GaAl₃N₃Sb (space group No. 8) was studied in TM, where its atomic volume equals 15.5 Å³ per atom.
Within LAK, LiCu3 (space group Pm-3m) is found to have a density of states within about 0.2 eV of the Fermi energy of 0.346 states/eV per atom.
Cd₄Zn₃S₅Te₂ (space group No. 160) (at 1.5 GPa) was studied in HISS, where its calculated bandgap equals 0.82 eV.
Within DFT (r2SCAN), BiScO₂S (space group No. 99) is found to have a hole effective mass (harmonic mean over directions) of 0.653 mₑ.
Within r2SCAN+rVV10, Sc₂CrAuC (space group No. 123) (at 4 GPa) is found to have a density of states within about 0.2 eV of the Fermi energy of 0.392 states/eV per atom and a spin polarisation near the Fermi level of 28.34 %.
AgInS2 (space group C2/m) was studied in DFT-PBEsol (remark: doubtful: it relaxed to a cell whose proportions differ from the given one's by over 8%), where its maximum phonon frequency at Γ (simulation cell) equals 379.3 1/cm.
Within DFT (r2SCAN), VWIr₂ (space group No. 65) is found to have a bulk resistivity at room temperature of 15.5 μΩ cm.
Within r2SCAN+D3(BJ)-ATM, AgIn₂Ga₃S₄Se₄ (space group No. 3) is found to have an electron effective mass of 0.19 mₑ.
Within hybrid DFT (HSE06), ordered In₀.₅Ga₀.₅S (space group No. 11) (+0.8% biaxial strain in the (010) plane) is found to have a maximum distance from Ga to its first-shell neighbors of 2.369 Å and a relative change in the (010) interplanar spacing of -0.073 %.
Within hybrid DFT (HSE06), SrZn₃Al₄ (space group No. 123) is found to have an atomic volume of 19.7 Å³ per atom.
Within AM05, ordered PbSe₀.₆Te₀.₄ (space group No. 71) is found to have a calculated bandgap of 0.38 eV.
Cd₂SnSe₃S (space group No. 8) was studied in DFT-PBEsol, where its speed of sound (longitudinal, polycrystalline) equals 2.876 km/s, its speed of sound (shear waves, polycrystal) equals 1.569 km/s and its Debye temperature from elastic wave velocities equals 171.6 K.
Within sX-LDA, AlB2-type tantalum diboride is found to have a calculated bandgap of 0.00 eV. Experimentally, it has a band gap of 0 eV (metallic, no gap).
Ti₂NbSi₃ (space group No. 187) (on the lattice of Ti2NbAl3) was studied in DFT (r2SCAN), where its (ρλ)_c equals 33.73 10⁻¹⁶ Ω m².
Tl4InBr3I2 (space group C2/m) was studied in DFT-PBEsol, where its shear modulus (VRH average) equals 5.77 GPa, its polycrystalline Young's modulus (Hill) equals 15.55 GPa, its maximum phonon frequency at Γ (simulation cell) equals 96.56 1/cm, its excess enthalpy over a mechanical mixture of C2/m Tl₅Br₃I₂ and C2/m In₅Br₃I₂ equals 0.498 meV atom⁻¹, its ν_H equals 0.348 and its speed of sound (longitudinal, polycrystalline) equals 1.972 km/s.
Rb₂LuGaBrCl₅ (space group No. 1) was studied in DFT (r2SCAN), where its compression modulus equals 18 GPa.
Within DFT-PBEsol, KLiSnS2 (space group C2/m) (remark: doubtful) is found to have a hole effective mass (harmonic mean over directions) of 3.030 mₑ.
Mg₃BN₃ (magnesium boron nitride) (space group No. 123) (+1.2% shear strain between [110] and [001]) was studied in hybrid DFT (HSE06), where its calculated min. direct gap equals 1.509 eV.
Within DFT (LDA), Cs3Rb2AgSb2 (space group R-3m) (remark: doubtful: it includes the strain energy of another functional's geometry) is found to have a heat of formation of -0.44 eV per atom.
Within PET-MAD-S 1.6 (machine-learned potential), ordered Ti₀.₇₅Hf₀.₂₅ (space group No. 194) is found to have a maximum phonon frequency at Γ (simulation cell) of 227.7 1/cm.
Within DFT (r2SCAN), Au₅Ag (space group No. 65) (+0.5% uniaxial strain along [010]) is found to have a lowest ω_opt(Γ) (< 0 if imaginary) of 58.48 1/cm.
Within DFT (r2SCAN), FeSi₂ (iron disilicide) (space group No. 225) (+3.6% biaxial strain in the (001) plane) is found to have an atomic volume of 13.0 Å³ per atom. Experiment gives unstrained FeSi2 (P4/mmm) a volume of 12.47 Å³/atom (diffraction).
Within TPSSh, Ga₂BP₃ (space group No. 156) is found to have a calculated min. direct gap of 1.609 eV.
KRhTe₂ (space group No. 164) was studied in hybrid DFT (HSE06), where its calculated bandgap equals 0.96 eV.
ScNaS2 (space group R-3m) was studied in hybrid DFT (HSE06), where its calculated min. direct gap equals 3.699 eV.
B₄P₂AsSb (space group No. 25) was studied in DFT-PBEsol, where its atomic volume equals 13.5 Å³ per atom.
LiScPtSn (space group No. 216) was studied in MACE-MPA-0 (machine-learned potential), where its compression modulus equals 112 GPa.
K2NaAuO (space group P4/mmm) was studied in r2SCAN+D3(BJ), where its calculated min. direct gap equals 1.122 eV.
Within DFT (LDA), Ag₂Se (silver(I) selenide) (space group No. 63) is found to have a calculated bandgap of 0.43 eV. In experiments on Ag2Se (β), the band gap is 0.07 eV.
Within r2SCAN+rVV10, WV2S6 (space group R-3) is found to have a heat of formation of -0.96 eV per atom.
Within SevenNet-0 (machine-learned potential), Cu₂ZnHfS₄ (space group No. 121) is found to have a shear modulus (VRH average) of 18.14 GPa, a polycrystalline Young's modulus (Hill) of 50.01 GPa, a single-crystal elastic constant C11 of 84.03 GPa, a single-crystal elastic constant C12 of 66.03 GPa, a single-crystal elastic constant C13 of 59.31 GPa and a single-crystal elastic constant C33 of 82.12 GPa.
Within optB88-vdW, 2H-copper(I) aluminate is found to have an atomic volume of 10.2 Å³ per atom. As measured, it has a volume of 9.99 Å³/atom (diffraction).